First-principles data

LiPF₆ (#225) | PBE0 | volume: 12.2 Å³ per atom
Y₂O₂S (#38) | DFT-r2SCAN | volume: 17.7 Å³ per atom
InBiSe₃ (#160) | vdW-DF3-opt2 | volume: 27.0 Å³ per atom
LiAuCl2 (P42/mbc) | r2SCANh | volume: 22.6 Å³ per atom
Ta₃Zr₂Cl₂ (#115) | DFT-PBE | volume: 23.5 Å³ per atom
Pd2InGa (P21/c) | DFT-r2SCAN | volume: 17.2 Å³ per atom
ThGeOS₂ (#129) | r2SCAN+rVV10 | volume: 19.2 Å³ per atom
SrLi₂As₂ (#11) | HSEsol | volume: 19.9 Å³ per atom
Ba₂CdB₂O₆ (#166) | DFT-HSE06 | volume: 13.7 Å³ per atom
BaNiTeO6 (P312) | r2SCAN+rVV10 | volume: 14.2 Å³ per atom
LiBO₂ (#4) | DFT-r2SCAN | volume: 9.4 Å³ per atom [experiment: LiBO2 (P21/c): volume 9.26 Å³/atom (diffraction)]
V₂MnO₆ (#21) | DFT-r2SCAN | volume: 19.3 Å³ per atom [experiment: V2MnO6 (C2/m): volume 11.39 Å³/atom (diffraction)]
Ta₃Ac₂K₃O₁₂ (#146) | DFT-HSE06 | volume: 14.9 Å³ per atom
NbSeCl₃ (#13) | DFT-PBE | volume: 30.6 Å³ per atom
hexagonal Pr₂O₃ | DFT-r2SCAN | volume: 15.9 Å³ per atom [experiment: Pr2O3 (P321): volume 15.40 Å³/atom (diffraction)]
TlCdVO4 (R3) | DFT-r2SCAN | volume: 19.9 Å³ per atom
SnZnSr (#194) | DFT-r2SCAN | volume: 28.2 Å³ per atom
Gd3Fe2Co9Ni4 (P6/mmm) | DFT-r2SCAN | volume: 13.9 Å³ per atom
TlF (P4/nmm) | r2SCAN+rVV10 | volume: 20.3 Å³ per atom [experiment: volume 21.91 Å³/atom (diffraction)]
BaRuO3 (Cmcm) | r2SCAN+rVV10 | volume: 13.2 Å³ per atom [experiment: BaRuO3 (R-3m): volume 13.78 Å³/atom (diffraction)]
BiBa₂Cs₂I₃ (#166) | r2SCAN+rVV10 | volume: 50.6 Å³ per atom
VTi₂B₆ (#191) | DFT-PBE | volume: 8.3 Å³ per atom
MoK₂Br₆ (#87) | r2SCAN+U | volume: 31.9 Å³ per atom
Sr3Al2Ge2 (Immm) | DFT-r2SCAN | volume: 28.3 Å³ per atom